Calculated properties

formula, symmetry, system, functional, remark, result, expt.
hexagonal SrTe, P6_3/mmc, -1.2% [11-20] uniaxial strain, HSE, -, calculated VBM–CBM gap 2.57 eV, unstrained SrTe (Fm-3m): smallest direct gap 3.6 eV (optical spectroscopy)
Ca6S5Te, C2/m, -, HSE, -, density 2.966 g/cm3; average nearest-neighbor distance ⟨dNN⟩ 2.825 angstrom; a-axis length 7.135 angstrom; lattice constant b 12.35 angstrom; unit-cell edge length c 7.122 angstrom; lattice angle β of the conventional cell 109.5 deg, -
tetragonal TiRuCN, I-4m2, -, GGA-PBEsol, -, calculated VBM–CBM gap 0.00 eV, -
tetragonal ZnInAlTe4, I-4, -, HSE, -, cell volume per atom 32.9 Å³ per atom, -
rhombohedral CuHfAs2, R-3m, -, GGA-PBEsol, without LO-TO splitting, highest Γ-point phonon frequency 195 cm^-1, -
cubic ScPdAs, F-43m, -, GGA-PBEsol, -, cell volume per atom 18.5 Å³ per atom, -
Sb2S2Te, R-3m, -, optB86b-vdW, -, formation enthalpy -0.23 eV per atom, -
tetragonal TaRu3Ge2, P4/mmm, "+1.6% [001] uniaxial strain, lateral dimensions fixed", r²SCAN, without LO-TO splitting, highest Γ-point phonon frequency 244 cm^-1, -
trigonal Ba2ZnH6, P-3m1, -, SevenNet-0 (machine-learned potential), -, formation enthalpy -0.40 eV per atom, -
Al4As3Sb, P-4m2, -, GGA-PBEsol, -, aggregate shear-wave velocity VS 3.051 km/s; Debye temperature ΘD from the average sound velocity 348.9 K, -
MgZn2Cl6, C2/m, -, HSE06+D3(BJ), -, effective mass of electrons 0.42 m₀, -
orthorhombic HgSO4, Pmn2_1, -, HSE06+BSE, -, refractive index n at 589 nm with electron-hole interaction 1.979, "refractive index 1.81 (at 589 nm, middle principal value)"
rhombohedral Co3PtAl4, R3, -, PET-OMat-S (machine-learned potential), -, bulk modulus 162 GPa, -
monoclinic Mg2Nb2O7, C2/m, -, r²SCAN, -, cell volume per atom 13.5 Å³ per atom, -
TiNiCo4, F-43m, -, WC, doubtful, calculated VBM–CBM gap 0.00 eV, -
LaRh2AsP, I4mm, -, HSE, doubtful: it includes the strain energy of another functional's geometry, formation enthalpy -1.20 eV per atom, -
tetragonal Fe3Si, I4/mmm, -, PBEsol+DMFT, -, calculated VBM–CBM gap 0.00 eV, "Fe3Si (Fm-3m): band gap 0 eV (metallic, no gap)"
monoclinic Ge3CO8, C2, -, r²SCAN, -, cell volume per atom 15.2 Å³ per atom, -
CuGaSTe, I212121, -, r2SCAN+D3(BJ)-ATM, -, effective mass of electrons 0.12 m₀, -
tetragonal NbMoN, P4/nmm, +2% equibiaxial strain in (001), GGA-PBEsol, -, density of states within about 0.2 eV of the Fermi energy 0.339 states/eV per atom; strain energy 19.39 meV/atom; average in-plane stress (tensile positive) 12.02 GPa, -
trigonal KLiMgTe2, P3m1, -, vdW-DF3-opt2, -, cell volume per atom 30.8 Å³ per atom, -
FeSi-type CoGe, -, -, RPA@r2SCAN, -, formation enthalpy -0.09 eV per atom, -
orthorhombic Tl2PdF3Br, Amm2, -, GGA-PBEsol, -, directionally averaged hole effective mass (harmonic mean) 0.917 m₀; Hill shear modulus 8.13 GPa; E_VRH 21.69 GPa; max. Γ phonon freq. (computed cell) 498.4 cm^-1; Poisson's ratio (Hill) 0.334; aggregate compressional wave velocity VP 2.146 km/s, -
tetragonal SrTiPt2Al, I-4m2, -, PBEsol+DMFT, -, largest paramagnetic-state d-shell local moment at long times 0.313 μ_B; max. instantaneous d moment 1.626 μ_B; quasiparticle mass enhancement 1/Z 1.136, -
tetragonal ZrV5Au2, P-4m2, -, GGA-PBEsol, -, bulk modulus 183 GPa, -
tetragonal YTiC, P4/nmm, in the unit cell of YTiO, MACE-MPA-0 (machine-learned potential), -, lowest zone-centre optic mode frequency (negative when imaginary) 120.1 cm^-1, -
hexagonal SrAgBi, P6_3mc, in the unit cell of CaAgBi, HISS, -, calculated smallest direct gap 0.601 eV, -
orthorhombic Ba3GeO, Imma, -, r²SCAN, without LO-TO splitting, highest Γ-point phonon frequency 305 cm^-1, -
tetragonal BaCu2P2, I4/mmm, -, GGA-PBEsol, -, lowest zone-centre optic mode frequency (negative when imaginary) 79.57 cm^-1; ab-plane electron-phonon resistivity at 300 K 22.79 uOhm cm; 300 K lattice-scattering resistivity along c 41.49 uOhm cm; electron-phonon coupling strength λ 0.545; conduction-electron mean free path at 300 K 5.426 nm, -
SrGa3, R-3m, -, r²SCAN, -, density 5.236 g/cm3; average nearest-neighbor distance ⟨dNN⟩ 2.779 angstrom; a-axis length 4.278 angstrom; unit-cell edge length c 17.82 angstrom; average of the 6 shortest interatomic distances from the Ga site 2.785 angstrom, -
KRbNaBiF6, F-43m, -, SevenNet-l3i5 (machine-learned potential), -, formation enthalpy -2.71 eV per atom, -
triclinic YZr4O9, P1, at 10 GPa, GGA-PBEsol, -, cell volume per atom 11.5 Å³ per atom, -